At the r²SCAN+D3(BJ) level, TiCl2 in Fmm2 (-0.5% biaxial strain in the (010) plane) shows a volume of 19 Å³/atom.
According to DFT (PBEsol), OsCoBa2O6 in P4/mmm (P4/mmm order with 67% unlike pairs) has a volume of 13 Å³/atom.
At the MACE-MPA-0+D3(BJ) (machine-learned potential) level, HfBi2PbO6 in R3 shows a volume of 16 Å³/atom.
According to DFT (PBEsol), RuBe4Ge in F-43m has a volume of 9 Å³/atom.
According to DFT (PBEsol), PbPt7 in Fm-3m (-1% biaxial strain in the (110) plane) has a volume of 16 Å³/atom.
According to SG4, Ag3AsSe4 in P-43m has a volume of 25 Å³/atom.
According to PET-OMat-S (machine-learned potential), Co2Al3 in I4/mmm (at 3 GPa) has a volume of 12 Å³/atom.
At the SevenNet-l3i5+D3(BJ) (machine-learned potential) level, Al5Ga2P7 in R3m (+1% uniaxial strain along [11-20]) shows a volume of 20 Å³/atom.
At the PET-MAD-S 1.6 (machine-learned potential) level, Al4IrRh3 in P4/mmm (at 2.5 GPa) shows a volume of 13 Å³/atom.
According to DFT-LDA, Y3Tl in Pm-3m has a volume of 26 Å³/atom.
At the r2SCAN meta-GGA level, Cd3Hg2ZnTe6 in Cm shows a volume of 34 Å³/atom.
At the DFT-LDA level, C3I3N3 in R-3c shows a volume of 19 Å³/atom.
According to DFT (PBEsol), LiIBr2 in R-3m has a volume of 30 Å³/atom.
At the DFT (PBEsol) level, La4Ge2SSe in Cmmm shows a volume of 28 Å³/atom.
According to HSE06 hybrid DFT, Pb4Cd2TeSSe4 in C2 (+0.8% biaxial strain in the (100) plane) has a volume of 28 Å³/atom.
Experimentally, Ni3Ti (P63/mmc) has a volume of 11.67 Å³/atom (diffraction). At the DFT (PBEsol) level, D022-Ni3Ti shows a volume of 11 Å³/atom.